Ni₂PtFe (space group #47), (001) plane strained biaxially by +1.6% / GGA-PBEsol / lattice constant a 2.642 Å / lattice constant b 3.573 Å / lattice constant c 5.143 Å / density 12.60 g/cm³ / mean distance to the nearest neighbour 2.495 Å / shortest distance from Ni to its first shell of neighbours 2.438 Å
lanthanum lutetium oxide (space group #164) / AM05 / hole mass (harmonic mean over directions) 3.823 m_e
CdCuPb₂O₄ (space group #123), under 1.5 GPa pressure / MACE-MPA-0 (machine-learned potential) / volume 16.7 Å³ per atom
Sn3CdO4 (space group C2/m), +1.2% biaxial strain in the (001) plane / rev-vdW-DF2 / longest distance from Sn to its first shell of neighbours 2.456 Å / strain normal to the (001) plane -1.054 %
Al2Cu (space group P-3m1), +1% biaxial strain in the (0001) plane / EAM (force field) / volume 14.0 Å³ per atom [experimental value: unstrained Al2Cu (I4/mcm): volume 14.96 Å³/atom (diffraction)]
GeSi3C3Sn (space group R3m) / GGA-PBEsol / density of states within about 0.2 eV of the Fermi level 0.139 states/eV per atom
Nb₃TaS₈ (space group #187) / r²SCAN+D3(BJ) / energy of formation -1.26 eV per atom
Mg2Cr2Zr2O9 (space group P-3c1) / PBE+U / lattice constant a 5.247 Å / lattice constant c 14.22 Å
Tl₂V₃Sc₃C₂ (space group #115), (110) plane strained biaxially by -1% / DFT-LDA / net moment 0.26 μB per atom
α-quartz-type aluminum phosphate, under uniaxial strain of +3% in the [11-20] direction / DFT-LDA (remark: doubtful) / hole mass (harmonic mean over directions) 4.678 m_e
rock-salt indium phosphide / DFT-LDA / density of states within about 0.2 eV of the Fermi level 0.515 states/eV per atom / mean Fermi velocity 7.836 10⁵ m/s
ZnCdO₂ (space group #156), (0001) plane strained biaxially by -1.5% / r²SCAN / calculated band gap 0.00 eV
TaTiO4 (space group Cmmm) / CHGNet 0.3.0 (machine-learned potential) / volume 11.5 Å³ per atom
Ni₂Pt₃MnFe₂ (space group #65) / GGA-PBEsol / net moment 1.43 μB per atom
SnNbS₄ (space group #10), constrained to the VSnS₄ lattice / PBE+D3(BJ) / density of states within about 0.4 eV of the Fermi level 0.351 states/eV per atom
open-framework silicon (Si24) (space group #63) / r²SCAN / calculated band gap 0.72 eV [experimental value: band gap 1.3 eV (open-framework Si24, quasidirect)]